MnVO4 (space group P21/c) by PBE => volume per atom 9.9 Å³ per atom
BC2P (space group Pmm2) by PBEsol => volume per atom 8.2 Å³ per atom
As2Se3 (space group R-3m) by PET-OMat-S+D3(BJ) (machine-learned potential) => volume per atom 22.8 Å³ per atom [observed: As2Se3 (P21/c): volume = 25.93 Å³/atom (diffraction)]
Ga6PNAs4 (space group Cm) by LDA => volume per atom 19.9 Å³ per atom
CuBiOTe (space group P4/nmm) by PBEsol => volume per atom 19.0 Å³ per atom
Al4As3Sb (space group Pmm2) by PBEsol => volume per atom 24.4 Å³ per atom
hexagonal diamond (C) by PET-MAD-S 1.6 (machine-learned potential) => volume per atom 5.7 Å³ per atom [observed: volume = 5.66 Å³/atom (diffraction)]
Pt2Si3 (space group P63/mmc) by PBEsol => volume per atom 15.8 Å³ per atom
RhIrO4 (space group Cmmm) by PBE => volume per atom 10.8 Å³ per atom
Sn2CSi (space group P3m1) by PBE => volume per atom 21.9 Å³ per atom
Cd2SSe (space group P-4m2) by LDA => volume per atom 25.7 Å³ per atom
Li3Ga2 (space group R-3m) by PBEsol (remark: doubtful) => volume per atom 14.6 Å³ per atom [observed: volume = 15.30 Å³/atom (diffraction)]
Al5Sb3As2 (space group Imm2) by PBEsol => volume per atom 26.6 Å³ per atom
YSc3In2N6 (space group Pmmm) by MACE-MPA-0 (machine-learned potential) => volume per atom 12.6 Å³ per atom
KNa3In4Te8 (space group P422) by PET-OMAD-S (machine-learned potential) => volume per atom 30.8 Å³ per atom
Al3InGaAs5 (space group Pm) by PET-MAD-S 1.6+D3(BJ) (machine-learned potential) => volume per atom 23.6 Å³ per atom
SnSiO4 (space group I41md) by SevenNet-0 (machine-learned potential) => volume per atom 10.3 Å³ per atom
Fe4MnPdPt2Ni8 (space group Fmm2) by PBEsol => volume per atom 11.7 Å³ per atom
RbKLa2Mg4O8 (space group I4/mmm) by MACE-MPA-0 (machine-learned potential) => volume per atom 15.9 Å³ per atom
Zn3AlGaO6 (space group Pm) by SevenNet-l3i5 (machine-learned potential) => volume per atom 11.2 Å³ per atom
ZrSnO4 (space group P21/c) by rigid-ion Morse (force field) => volume per atom 11.4 Å³ per atom
ZrPtGe2 (space group Pmn21) by PBE => volume per atom 18.1 Å³ per atom
CdTe by PET-MAD-S 1.6 (machine-learned potential) => volume per atom 35.2 Å³ per atom [observed: volume = 34.01 Å³/atom (diffraction)]
Nb3B2 (space group P4/mbm) by PBEsol => volume per atom 12.4 Å³ per atom